Calculated properties

Formula; Space group; System; measured; Method; Remark; Result
Hf2Si (dihafnium silicide); I4/mcm; (332) surface plane; -; r²SCAN; -; E_surf 2.35 J m⁻²
BeYNdCaO5; Pna21; -; -; r²SCAN; -; E_f -3.47 eV/atom
Sn5Co2La4; C2/m; gap: HSE06, wavelength: 365, period: 100, width: 30, height: 150; -; r2SCAN, with independent particles; -; "film RI at 365 nm 2.48; extinction coefficient k of the film at 365 nm 2.56"
Ni2Zr4N; Fd-3m; -; -; r²SCAN; -; E_f -0.84 eV/atom
ThTi2O6 (thorium titanate); C2/c; gap: HSE06, wavelength: 589, thickness: 500; -; r2SCAN with independent particles and HSE06's gap, at long wavelengths; -; "index of refraction n(λ → ∞) at the independent-particle level 2.181; static birefringence Δn (IPA) 0.126"
smithsonite (zinc carbonate); R-3c; (10-14) surface plane; -; r2SCAN+rVV10; -; E_surf 0.67 J m⁻²
(170)-oriented In2PtCa surface; Cmcm; -; -; r²SCAN; -; E_surf 0.88 J m⁻²
PbSb2O6-type manganese antimonate; -; -; -; r2SCAN+U; without scattering by spins; "r2SCAN+U phonon thermal conductivity in the a direction at 300 K from Boltzmann transport theory 12.56 W/(m K); b-axis κ_L at 300 K from the phonon BTE with r2SCAN+U 12.56 W/(m K); κ_L along c at 300 K (r2SCAN+U, phonon BTE) 6.05 W/(m K); r2SCAN+U Boltzmann-transport lattice thermal conductivity κ_l along the highest-κ direction at 300 K 12.56 W/(m K); r2SCAN+U BTE mean phonon thermal conductivity at 300 K neglecting phonon-isotope scattering 10.44 W/(m K)"
hexagonal GaYO3; P63cm; -; -; a photodiode's simulation (drift-diffusion, with HSE06's gap and AMSET on r2SCAN's bands); -; "PD bandwidth 8.44 GHz; bandwidth-efficiency product 8.44 GHz; saturation photocurrent per unit area 686.0 A/cm²; photodiode quantum efficiency (QE) at 193 nm 100 %"
Zr4N; P-3m1; (01-11) surface; -; r²SCAN; -; work function Φ 3.64 eV
Lu2CO2N2; P-3m1; temperature: 300; -; Boltzmann equation in PET-MAD, on a structure that the potential relaxed and DFT didn't; -; "average lattice thermal conductivity at 300 K from the Boltzmann transport equation with a machine-learned potential 6.72 W/(m K); MLIP-BTE lattice thermal conductivity κ_L in the best-conducting direction at 300 K 7.71 W/(m K); lowest directional lattice thermal conductivity at 300 K from the Boltzmann transport equation with a machine-learning interatomic potential 4.75 W/(m K); ratio of largest to smallest principal lattice thermal conductivity at 300 K from the phonon Boltzmann equation with a machine-learnt potential 1.62; average isotopically pure lattice thermal conductivity at 300 K (BTE, machine-learning potential) 6.74 W/(m K); average phonon linewidth as a percentage of frequency at 300 K from a BTE calculation with a machine learning potential (MLP) 2.55 %"
Ga8SbAs7; F-43m; -; -; r2SCAN+rVV10; -; net spin moment 0.00 μB per atom
Sc3SiS2; Immm; -; -; r²SCAN; -; "r2SCAN square-wire resistivity ρ (w = 8 nm, T = 300 K, any SOC correction included) 28.2 μΩ cm; electron Drude lifetime τ_D at T = 300 K from r2SCAN, with spin–orbit correction if any 16.2 fs; r2SCAN Ziman electron-phonon resistivity at 77 K, SOC-corrected where applicable 1.55 μΩ cm; unscreened free-carrier plasma energy (r2SCAN meta-GGA, any SOC correction included) 4.18 eV; (1/ρ)(dρ/dT) of the phonon-limited resistivity at 300 K in r2SCAN with any SOC correction 0.401 % per K; resistivity anisotropy ρ_max/ρ_min (r2SCAN, with any spin-orbit correction) 1.20"
LiMgPO4; Pnma; -; -; r2SCAN+rVV10; -; E_f -2.81 eV/atom
CuIn3P2S2; P-4m2; -; -; r2SCAN+rVV10; -; "modulus of elasticity in shear 29 GPa; tensile modulus 77 GPa"
BeZnSi2N4; I-4; -; -; r²SCAN; -; "r2SCAN Boltzmann-transport lattice thermal conductivity κ_l along the best-conducting direction at 300 K 61.41 W/(m K); fraction of bulk lattice thermal conductivity retained at a grain size of 50 nm at 300 K (r2SCAN) 27.4 %"
BiMgK; P4/nmm; -; band gap 0.02 eV (single crystal, 5.2 K, scanning tunnelling spectroscopy); HSE; -; calculated VBM–CBM gap 1.05 eV
Al8Mo3; C2/m; -; -; G0W0 from HSE06 with spin-orbit coupling; -; "signed inversion gap at the G0W0 level (negative when bands are inverted) 0.26 eV; energy margin of the class assignment at the G0W0 level 0.26 eV"
Tb2RuPt; P4/mmm; -; -; Meep, on r2SCAN; -; "extinction ratio of the wire grid at 365 nm 24.9 dB; wire-grid polarizer transmittance at 365 nm 65 %"
GdPt2Si2; P4/nmm; -; -; r2SCAN+rVV10; -; "calculated density 11.68 g/cc; decomposition energy (negative if stable) -71 meV atom⁻¹; cohesion energy 6.39 eV/atom; DOS at E_F 0.44 per eV per atom"
Na2BeSiO4; P21/c; -; -; r²SCAN; -; "κ_L along a at 300 K (BTE, r2SCAN) 4.77 W/(m K); component of the lattice thermal conductivity tensor along b at 300 K (DFT-r2SCAN, BTE) 4.22 W/(m K); c-axis lattice thermal conductivity at 300 K from the Boltzmann transport equation with r2SCAN 4.04 W/(m K); thermal-conductivity-weighted median phonon mean free path at 300 K from r2SCAN BTE calculations 25.5 nm; isotopically pure average lattice thermal conductivity at 300 K (r2SCAN, BTE) 4.35 W/(m K); fractional four-phonon contribution to the inverse lifetime of heat-carrying phonons at 300 K from Boltzmann transport theory at the r2SCAN level 12.5 %"
CoZn2TeO6; C2/c; -; -; r2SCAN+U; -; "calculated density 5.97 g/cc; decomposition energy (negative if stable) -17 meV atom⁻¹"
ScZn2SbO6; R3; -; -; r2SCANh; -; volume 11.1 Å3/atom
sodalite-type Al6Ca4O12Te; -; -; -; r²SCAN; -; "calculated density 2.78 g/cc; decomposition energy (negative if stable) -5 meV atom⁻¹; cohesion energy 6.09 eV/atom"